At the r2SCAN+U level, the nickel cobalt uranium oxide Ni₄Co₂U₂O₁₁ in I4/mmm, no. 139 shows a maximum atomic magnetic moment μ_max of 2.54 μ_B, a saturation magnetization of 0.00 T and a ferromagnetic stabilization energy relative to the lowest competing magnetic order of -56 meV per magnetic atom.

At the r2SCAN+U level, the nickel indium fluoride NiInF₄ in Amm2, no. 38 shows a net magnetization of 0.00 Bohr magnetons per atom.

At the r²SCAN level, intermetallic PdPtBe₂ in I4/mmm, no. 139 shows a ΔE vs. competing phases of -8 meV/atom and a DOS at EF of 0.24 per eV per atom.

At the r2SCAN+U level, the manganese vanadium fluoride Mn₂VF₆ in C2/m, no. 12 shows a ΔHf of -2.94 eV per atom.

At the r²SCAN level, CoGeF₈ in Imm2, no. 44 (element: Li) shows an average binding energy of interstitial Li of 6.45 eV per atom, an average lithium insertion voltage of 6.45 V, a ΔV/V0 on Li insertion of 7.5 %, a lithium uptake in atoms per formula unit of 1 and a ΔE vs. competing phases (Li-filled host) of 52 meV/atom.

According to HSE, the palladium bromide PdBr₄ in Cmmm, no. 65 has a calculated smallest direct gap of 0.14 eV.

According to r2SCAN+rVV10, SnBrF in P4/nmm, no. 129 has a ΔHf of -1.62 eV per atom.

According to r2SCAN+U+rVV10, Cs2CrSnCl6 in I4/mmm has a V/N of 29.4 A^3/atom.

According to HSE, Be₂(BO₃)(HF₂) in R32, no. 155 has a calculated bandgap of 7.99 eV.

According to r2SCAN+U, Cs₃NiO₂(CO₃) in P-1, no. 2 has a mass per unit volume of 4.14 g cm⁻³ and a ΔE vs. competing phases of 24 meV/atom.

At the r2SCAN+U level, the sodium titanium vanadium oxide NaTiV₂O₆ in C2/m, no. 12 shows a maximum atomic magnetic moment μ_max of 1.39 μ_B, a saturation magnetization of 0.31 T and a ferromagnetic stabilization energy relative to the lowest competing magnetic order of 2 meV per magnetic atom.

According to r²SCAN, hematite (Fe₂O₃) has a mass per unit volume of 5.32 g cm⁻³, a ΔE vs. competing phases of -80 meV/atom and an atomization energy per atom of 5.26 eV per atom. Experimentally, Fe2O3 (R-3c) has a density of 5.2 g/cm³ (hematite, 298 K) and a cohesive energy of 2404.3 kJ/mol (298.15 K, atomisation enthalpy at 298 K).

At the r²SCAN level, LiSr3MgAs3 in Pm shows a net magnetization of 0.00 Bohr magnetons per atom.

At the GGA-PBE level, Sb2O3 in Cmc21 shows a mass per unit volume of 4.64 g cm⁻³, a ΔE vs. competing phases of 5 meV/atom and an atomization energy per atom of 4.23 eV per atom. As measured, Sb2O3 (orthorhombic (valentinite), Pccn) has a density of 5.67 g/cm³ (298 K). As measured, Sb2O3 (phase not stated) has a cohesive energy of 4.0547 eV per atom (0 K).

At the r2SCAN+U+rVV10 level, MoO3 in Pm shows a mass per unit volume of 4.48 g cm⁻³, a ΔE vs. competing phases of 49 meV/atom and a DOS at EF of 0.03 per eV per atom. Experimentally, MoO3 (orthorhombic, Pnma) has a density of 4.692 g/cm³.

At the r²SCAN level, the potassium cobalt fluoride K₃Co₂F₉ in P-3m1, no. 164 shows a ΔHf of -2.60 eV per atom.

According to GGA-PBE, CuBrCl₈ in P1, no. 1 has a calculated bandgap of 0.26 eV.

At the HSE level, BaTiS3 in P63mc shows a calculated bandgap of 0.62 eV. Experimentally, BaTiS3 (hexagonal room-temperature phase, P63cm) has a band gap of 0.3 eV (300 K, scanning tunnelling spectroscopy).

According to GGA-PBE, NaCuFeF6 in C2/c has a maximum atomic magnetic moment μ_max of 3.71 μ_B, a saturation magnetization of 0.41 T and a ferromagnetic stabilization energy relative to the lowest competing magnetic order of 26 meV per magnetic atom.

At the HSE level, the magnesium titanium tantalum nitride MgTi₂TaN₅ in Cm, no. 8 shows a calculated bandgap of 2.27 eV.

At the r²SCAN level, NaV7O8 in Fmm2 shows a V/N of 9.9 A^3/atom.

According to GGA-PBE, the gadolinium oxide Gd₂O₃ in Pnma, no. 62 has a ΔHf of -3.36 eV per atom. As measured, Gd2O3 (Ia-3) has a formation enthalpy of -1819.6 kJ/mol (298.15 K).

According to the learned potential PET-MAD (on structures that it relaxed and DFT didn't), Ti₄C₂N in C2/m, no. 12 (ion: Cu, by: interstitial) has a ML-potential diffusion barrier for interstitial Cu of 1.30 eV and a 3D migration barrier of interstitial Cu (machine-learning potential) of 5.65 eV.

According to GGA-PBE, intermetallic Nb₃Ni₈Al₅ in Pm-3m, no. 221 has a net magnetization of 0.00 Bohr magnetons per atom.

According to r²SCAN, BaLu₂Ge₂O₈ in R-3, no. 148 has a mass per unit volume of 7.62 g cm⁻³ and an atomization energy per atom of 6.02 eV per atom.

According to r²SCAN, AgC₄N₃ in Ima2, no. 46 has a mass per unit volume of 2.57 g cm⁻³, a ΔE vs. competing phases of 507 meV/atom and an atomization energy per atom of 5.46 eV per atom.

According to r2SCANh, LaBS₃ in P2₁, no. 4 has a calculated bandgap of 3.01 eV. When LaBS3 (Pna21) is measured, the band gap is 3.18 eV.

According to r²SCAN, the magnesium cadmium zinc nitride Mg₄CdZnN₄ in Cmmm, no. 65 has a net magnetization of 0.00 Bohr magnetons per atom.

According to r²SCAN, BaNiGe in Pnma has a mass per unit volume of 5.90 g cm⁻³, a ΔE vs. competing phases of -45 meV/atom, an atomization energy per atom of 4.07 eV per atom and a DOS at EF of 0.65 per eV per atom.

According to GGA-PBE, the rubidium tantalum fluoride RbTaF₆ in R-3m, no. 166 has a mass per unit volume of 4.22 g cm⁻³, a ΔE vs. competing phases of -64 meV/atom and an atomization energy per atom of 5.26 eV per atom.

According to r²SCAN, Mn2Se2S in P-1 has a maximum atomic magnetic moment μ_max of 4.03 μ_B, a saturation magnetization of 0.91 T, a Fermi-level spin polarization magnitude of 100 % and a ferromagnetic stabilization energy relative to the lowest competing magnetic order of 15 meV per magnetic atom.

At the DD-r2SCANH with spin-orbit coupling level, tetragonal KBiTi₂O₆ in P4mm, no. 99 shows a calculated bandgap of 3.60 eV. As measured, K0.5Bi0.5TiO3 (alloy, P4mm) has an optical gap of 3.01 eV (ceramic, direct, UV-visible).